At the DFT-r2SCAN level, VRhCoIr [Pmmm] (+0.8% biaxial strain in the (001) plane) shows a unit-cell parameter a of 3.635 Å, a length of lattice vector b of 3.772 Å, a cell parameter along the c axis of 3.741 Å, a density of 13.11 g/cm³, an avg. NN distance r_NN of 2.608 Å and a distance from cobalt to the closest atom in its first coordination shell of 2.608 Å. At the DFT (LDA) level, CoRb2F6 [Fm-3m] shows an average DOS within approximately ±0.2 eV of the Fermi level of 0.895 states/eV per atom, a spin polarization around the Fermi energy of -100 % and a largest single-site spin moment (m_max) of 0.783 μ_B. At the OFR2 level, CsCrS2O8 [P-3] (remark: doubtful) shows an electron band mass of 7.16 m_0. At the DFT-r2SCAN level, In2Au2AgNi [P3m1] shows a volume of 17.8 Å3/atom. According to SG4, InScPo2 [P-3m1] (remark: without LO-TO splitting) has a highest phonon wavenumber at q = 0 (without LO–TO splitting) of 231 cm^-1. According to DFT-HSE06, Ga4Hf5 [P63/mcm] (at the lattice parameters of Hf5Al4) has a theoretical energy gap of 0.00 eV. According to DFT-PBEsol, Al4In2P3As3 [P3m1] has an orientationally averaged effective hole mass (harmonic average) of 0.222 m_0. At the PET-OMAD-S (machine-learned potential) level, titanium monosulfide (TiS) [P-6m2] shows a volume of 14.3 Å3/atom. In the lab, TiS (R-3m) shows a volume of 14.86 Å³/atom (diffraction). According to DFT-r2SCAN, ZnAgZr [P-62m] (shear strain of +2.4% between the [0001] and [1-100] directions) has an avg. NN distance r_NN of 2.690 Å, a distance from silver to the closest atom in its first coordination shell of 2.611 Å and a maximum first-shell Ag–neighbour separation r_max of 2.950 Å. According to PET-OMat-S (machine-learned potential), Al4NiPtAgIr [Pmmm] (remark: without LO-TO splitting) has a highest phonon wavenumber at q = 0 (without LO–TO splitting) of 385 cm^-1. At the r2SCAN0 level, PbAs2O6 [P-31m] (at the lattice parameters of PbV2O6) shows a theoretical energy gap of 4.36 eV. At the DFT-r2SCAN level, RuMo5Ge2 [P-4m2] shows a volume of 14.8 Å3/atom.